Calculated properties

Formula; Symmetry; Case; Functional; Remark; Highest Γ-point phonon frequency [cm-1]; measured
Cd₃ZnS₃Te; R3m; -; PBEsol; without LO-TO splitting; 274; -
LaSnSbSe₆; P312; -; MACE-MPA-0 (machine-learned potential); without LO-TO splitting; 172; -
GaAlP2; I-42d; -; r²SCAN; without LO-TO splitting; 447; -
C; Fd3̄m; shear strain of +3.38% between the [001] and [110] directions; r²SCAN; without LO-TO splitting; 1370; unstrained C (diamond, Fd-3m): highest zone-centre phonon 1332 cm⁻¹ (single crystal, Raman)
γ′-TaCo₃; -; +2.4% (111) biaxial strain; HISS+SOC; without LO-TO splitting; 319; -
BaPt3; R-3m; -4.5% uniaxial strain along [11-20]; r²SCAN; without LO-TO splitting; 200; -
VSnO₂; R3̄m; -; HSE06; without LO-TO splitting; 599; -
Ag₂HgSiSe₄; I4̄2m; -; PBEsol; without LO-TO splitting; 395; -
wurtzite InP; P63mc; -; PET-MAD-S 1.6 (machine-learned potential); without LO-TO splitting; 322; InP (zincblende, F-43m): highest zone-centre phonon 308.2 cm⁻¹ (4.2 K, quoted from earlier work)
orthorhombic V₂O₅; Pmmn; shear strain of +0.75% between the [010] and [100] directions; r²SCAN; without LO-TO splitting; 1054; unstrained V2O5 (Pmmn): highest zone-centre phonon 992 cm⁻¹ (Raman spectroscopy)
ordered InP₀.₅As₀.₅; P3m1; -1.2% (0001) biaxial strain; r²SCAN; without LO-TO splitting; 331; -
SrNiBr₆; R3̄m; -; PET-MAD-S 1.6 (machine-learned potential); without LO-TO splitting; 274; -
SnPbSi₂Se₆; P312; -; r2SCAN+rVV10; without LO-TO splitting; 520; -
Sc₂S₂Se; Immm; -; PET-OMAD-S (machine-learned potential); without LO-TO splitting; 319; -
oxide argyrodite Li₆PO₅Br; -; keeping the Li₆PO₅Cl lattice; PBEsol; without LO-TO splitting; 1018; -
KLiSnS₂; C2/m; P = 4 GPa; PET-MAD-S 1.6+D3(BJ) (machine-learned potential); without LO-TO splitting; 511; -